First-principles data

compound; space group; system; experimental value; method; remark; calculated E_gap [eV]
GaInSe2; P-6m2; -0.8% equibiaxial strain in (0001); -; PBEsol+D3(BJ); -; 0.7
GaAlAs2; P3m1; +1.2% biaxial strain in the (0001) plane; -; HSE06@PBE; -; 1.6
HgPb5Te6; P-6m2; -; -; DFT-PBE; -; 0.0
Na4SbTaAs4; I222; -; -; HSEsol; -; 1.7
AlBiO3; R-3; +2.4% biaxial strain in the (0001) plane; -; HSE06@PBE; -; 3.9
Ni2GeSi; Pmc21; -1.5% equibiaxial strain in (100); -; DFT-PBE; -; 0.0
c-Si; -; -; band gap 1.11 eV (diamond, 298 K); DFT-PBE; -; 0.6
CsCl-type CsI; Pm-3m; -3.6% biaxial strain in the (110) plane; unstrained CsI (Pm-3m): band gap 6.4 eV; GW (G0W0@LDA); -; 5.5
Pd4Se; P-421c; -0.5% equibiaxial strain in (001); unstrained Pd4Se (P-421c): band gap 0 eV (a metal, no gap); LAK; -; 0.0
GaInN2; P3m1; -1.5% equibiaxial strain in (11-20); In0.5Ga0.5N (alloy, wurtzite, P63mc): band gap 1.75 eV (film, 295 K, optical absorption); DFT-PBE; -; 0.3
GeSi2; C2/m; +3% uniaxial strain parallel to [100]; -; HSE06@PBE; -; 0.8
Hf2ZrTiO8; Pmm2; +3% uniaxial strain along [100]; -; DFT-PBE; -; 2.1
2H-SiC; P63mc; +3% biaxial strain in the (0001) plane; unstrained SiC (2H, P63mc): band gap 3.2 eV; GFN1-xTB (tight binding); -; 2.9
Si7C9; Pmm2; 1.5 GPa; -; rVV10; -; 0.0
MoW2O9; Cmmm; +3.6% equibiaxial strain in (001); -; DFT-PBE; -; 0.2
WSr2O5; C2/m; -; WSr2O5 (Pna21): band gap 4.0 eV (powder, UV-vis diffuse reflectance); DFT-PBEsol; -; 2.8
BaTeSe; Fmmm; -0.5% equibiaxial strain in (010); -; HSE06@PBE; -; 1.1
Na2MnSnTe4; Cm; +3.6% shear strain between [010] and [100]; -; DFT-PBE; -; 0.0
SnGeSeTe; Pm; +1.8% shear strain between [100] and [010]; -; HSE06@PBE; -; 0.9
GeSi2C2Sn; Cm; +1% uniaxial strain parallel to [010]; -; DFT-PBEsol; -; 0.0
Ge2BiSbTe5; R3m; -; -; PBE0; doubtful: the step to a band edge, which was taken from another method's bands, may not hold here; 0.6
BiMgK; P4/nmm; -; band gap 0.02 eV (single crystal, 5.2 K, scanning tunnelling spectroscopy); HSEsol; -; 1.0
α-GaN; -; +1% equibiaxial strain in (0001); unstrained GaN (wurtzite, P63mc): band gap 3.4 eV (at Γ); DFT-PBEsol; -; 1.8
Al4PSb3; Pmm2; -; -; DFT (LDA); -; 0.6